First-principles data

| crystal | symmetry | case | method | remark | result | measured |
|---|---|---|---|---|---|---|
| MgHF | Pmn21 | - | DFT (r2SCAN) | - | calculated band gap 5.46 eV | - |
| CuMnO2 | P-1 | - | DFT (r2SCAN) | - | volume 11.5 Å³ per atom | CuMnO2 (C2/m): volume 11.38 Å³/atom (diffraction) |
| tetragonal Fe3CoNi12 | #123 | - | DFT-PBEsol | without LO-TO splitting | top optical phonon 289 cm⁻¹ | - |
| Mn4Co8Sn3Si | R-3m | - | DFT (r2SCAN) | - | density 8.864 g/cm³; mean distance to the nearest neighbour 2.461 Å; lattice constant a 4.140 Å; lattice constant c 40.72 Å; mean distance from the Sn site to its 8 nearest neighbours 2.564 Å | - |
| monoclinic WCr10 | #12 | - | DFT-PBEsol | - | density of states within about 0.4 eV of the Fermi level 0.778 states/eV per atom | - |
| tetragonal W2NbAl5 | #139 | - | DFT (LDA) | - | volume 15.1 Å³ per atom | - |
| tetragonal Ta2Pb | #139 | - | hybrid DFT (HSE06) | - | calculated band gap 0.00 eV | - |
| monoclinic ordered Ga0.25In0.25Al0.5N | #12 | uniaxially strained by +1.5% along [001] | mBEEF | - | calculated band gap 2.63 eV | - |
| MgGa2O4 | Pnma | - | SevenNet-0 (machine-learned potential) | without LO-TO splitting | top optical phonon 696 cm⁻¹ | MgGa2O4 (alloy, Fd-3m): highest zone-centre phonon 744 cm⁻¹ (Raman) |
| monoclinic CaCdV2O7 | #5 | - | hybrid DFT (HSE06) | - | bulk modulus 85 GPa | - |
| Cs2NaMnH6 | P-3m1 | spins parallel | AM05 | - | calculated band gap 0.00 eV | - |
| orthorhombic carbon ditelluride | #60 | at a pressure of 0.5 GPa | PET-OMat-S+D3(BJ) (machine-learned potential) | without LO-TO splitting | top optical phonon 1050 cm⁻¹ | - |
| cubic Mn2CoIn | #216 | - | WC | doubtful | net moment 0.49 μB per atom | saturation moment per atom 0.475 μB (polycrystal, 5 K, SQUID) |
| Co5Ga6 | Immm | +1% uniaxial strain along [100] | DFT (r2SCAN) | - | longest distance from Ga to its first shell of neighbours 2.962 Å; mean transverse strain -0.251 % | - |
| tetragonal MoRh2 | #139 | - | hybrid DFT (HSE06) | - | volume 14.1 Å³ per atom | - |
| Y6AsP4Bi | C2/m | +1.6% uniaxial strain along [001] | DFT (LDA) | - | density of states within about 0.4 eV of the Fermi level 0.159 states/eV per atom | - |
| rhombohedral CrNi3Te4 | #160 | parallel spin configuration | DFT-PBEsol | - | net moment 0.15 μB per atom | - |
| SnHf2S5Te | P3m1 | - | DFT (LDA) | doubtful: it includes the strain energy of another functional's geometry | energy of formation -0.94 eV per atom | - |
| tetragonal Rb2MnBr4 | #139 | constrained to the Rb2MnCl4 lattice | DFT-PBEsol | - | mean distance to the nearest neighbour 2.710 Å; mean distance from the Br site to its first shell of neighbours 2.535 Å | - |
| tetragonal LuFeNS | #123 | - | OFR2 | not the ground state | energy of formation -0.92 eV per atom | - |
| PdPt2NiGe2 | P3m1 | -1.5% uniaxial strain along [1-100] | DFT (r2SCAN) | - | lattice constant a 3.970 Å; lattice constant c 6.540 Å; density 12.89 g/cm³; mean distance to the nearest neighbour 2.436 Å; shortest distance from Pt to its first shell of neighbours 2.461 Å; longest distance from Pt to its first shell of neighbours 3.013 Å | - |
| triclinic C10H3Br2Cl2IN2 | #1 | - | r2SCAN+D3(BJ) | - | lattice constant a 6.865 Å; lattice constant b 9.053 Å; lattice constant c 11.76 Å; density 2.538 g/cm³; mean distance to the nearest neighbour 1.403 Å; shortest distance from N to its first shell of neighbours 1.319 Å | a = 6.89, b = 9.064, c = 11.774 Å (single crystal, 110 K, single-crystal X-ray diffraction, on the paper's own axes) |
| hexagonal CaPdO3 | #186 | - | DFT (r2SCAN) | - | volume 13.4 Å³ per atom | - |
| tetragonal LaPdSn2 | #129 | - | DFT (r2SCAN) | - | volume 26.2 Å³ per atom | - |
| tetragonal Ni5GeSi | #123 | - | PET-OMat-S (machine-learned potential) | - | bulk modulus 184 GPa | - |
| YGe2 | I41/amd | - | DFT (r2SCAN) | - | volume 21.6 Å³ per atom | - |
| Al3GaSe6 | Cm | +1.5% biaxial strain in the (001) plane | DFT (r2SCAN) | - | hole mass (harmonic mean over directions) 0.622 m_e; energy relative to the unstrained cell 2.424 meV/atom; mean in-plane stress, positive in tension 0.961 GPa | - |
| LaHgSbS | R-3m | -2.4% biaxial strain in the (0001) plane | PET-OMat-S+D3(BJ) (machine-learned potential) | - | energy relative to the unstrained cell 12.18 meV/atom; mean in-plane stress, positive in tension -3.036 GPa | - |
| tetragonal TaMnPd6 | #123 | at a pressure of 10 GPa | SevenNet-l3i5 (machine-learned potential) | - | bulk modulus 208 GPa | - |
| D023 MnPd3 | #139 | - | rMS-RPBEl | - | density of states within about 0.2 eV of the Fermi level 0.802 states/eV per atom; spin polarisation near the Fermi level -15.18 %; largest spin moment on one atom 4.135 μB | ordered moment 4.1 μB (long-period Cu3Au-type superlattice, powder, for Mn, neutron diffraction) |
| tetragonal SnCl2F | #139 | at a pressure of 2 GPa | DFT (r2SCAN) | - | volume 28.2 Å³ per atom | - |
| monoclinic AgBiTe | #15 | - | hybrid DFT (HSE06) | - | calculated smallest direct gap 0.714 eV | - |